Simulation summary

| Compound | Symmetry | Case | Theory | Result | experiment |
|---|---|---|---|---|---|
| ScAlN2 | R-3m | +6.75% shear strain between [1-100] and [11-20] | r2SCAN | calculated direct gap Eg,dir 2.803 eV | - |
| SnPbSi2O8 | Cmm2 | on the lattice of SnGeSi2O8 | DD-RSH-CAM | calculated direct gap Eg,dir 5.249 eV | - |
| zinc-blende BP | F-43m | +1% uniaxial strain along [110] | HSE06 | calculated direct gap Eg,dir 4.248 eV; strain-induced change in total energy 1.406 meV/atom; uniaxial normal stress (compression negative) 3.957 GPa | BP (F-43m): smallest direct gap 4.25 eV (film, photo- and electroreflectance) |
| Al2S3 | Imm2 | on the lattice of Al2Se3 | mTASK | calculated direct gap Eg,dir 4.091 eV | unstrained Al2S3 (α, P61): band gap 4.1 eV (300 K) |